Computed values

r²SCAN gives the (001) surface of TaMn2B4 (Immm) a work function of 3.40 eV. r²SCAN gives Li3YMn2Zr2N6 (#7) an energy of formation of -1.18 eV per atom. r²SCAN predicts that a (1 0 3) slab of ordered V3In0.5Ga0.5 (#123) has a surface energy of 2.31 J/m². r2SCAN+U predicts that Y2NiSiO6 (#15) has a density of 4.59 g/cm³. r2SCAN+U+rVV10 predicts that CoInF7 (#62) has a density of 4.40 g/cm³ and an energy above competing phases of 16 meV/atom. r²SCAN predicts that TiMnGe (P-62m) has a bulk modulus of 114 GPa. r²SCAN gives NbMn6Al6Si8 (#5) a density of 4.98 g/cm³, an energy above competing phases of 102 meV/atom, a cohesive energy of 4.28 eV/atom and a states at Fermi level of 0.16 per eV per atom. In experiments on Bi2Te2S (R-3m), the volume is 32.29 Å³/atom (diffraction). rev-vdW-DF2 predicts that tetradymite (Bi2Te2S) has a volume of 31.8 Å³ per atom. r2SCAN+rVV10 gives LaMg3N3 (#7) a volume of 13.9 Å³ per atom. r²SCAN predicts that a (1 0 5) slab of PaMn2GaGe (#107) has a surface energy of 1.70 J/m². r²SCAN predicts that Zn2Al2O5 (Pmc21) has a density of 5.04 g/cm³, an energy above competing phases of 69 meV/atom and a cohesive energy of 5.25 eV/atom. r²SCAN gives LaYIrO5 (#83) a volume of 14.0 Å³ per atom.